Simulation summary

Within DFT-HSE06, a neutral missing Mg atom (14-fold site) in Cu6Mg6Ca in P6/mmm (supercell size: 39 atoms, reference: pure elements) (remark: doubtful: it includes the strain energy of another functional's geometry) is found to have a formation energy of 0.27 eV.
Within r²SCAN+rVV10, the (001) surface of wolframite-type MgMoO4 in P2/c (7.3 Å film) is found to have a calculated smallest direct gap of 2.948 eV. In the lab, MgMoO4 (C2/m) shows an optical gap of 4.97 eV (the energy at which the edge's Urbach tails converge, from 100 to 500 K, by optical absorption, on a single crystal).
La4Ba3O9 in R3 was studied in DFT-HSE06, where its formation energy equals -3.19 eV/atom.
CaSrNF in R3m was studied in PET-MAD-S 1.6 (machine-learned potential) (remark: without LO-TO splitting), where its highest zone-center phonon frequency equals 451 cm-1.
Within DFT-HSE06, PdPtHfMg (110) in F-43m (d_slab = 11.4 Å) is found to have a calculated band gap of 0.00 eV.
Within r²SCAN+rVV10, Ga8P5As3 in P3m1 is found to have a calculated widest gap near the Fermi level of 1.280 eV and a calculated gap between filled and empty levels of 1.280 eV.
Nb10Ti (001) in C2/m (d_slab = 18.5 Å) was studied in HISS, where its work function equals 3.64 eV.
A Sb substitutional on In in chalcopyrite InAgTe2 (1 of 10 replaced) was studied in DFT-PBEsol, where its calculated widest gap near the Fermi level equals 0.336 eV and its calculated gap between filled and empty levels equals 0.336 eV. Experiment gives undoped InAgTe2 (chalcopyrite, I-42d) a band gap of 0.95 eV (thermal gap at 0 K).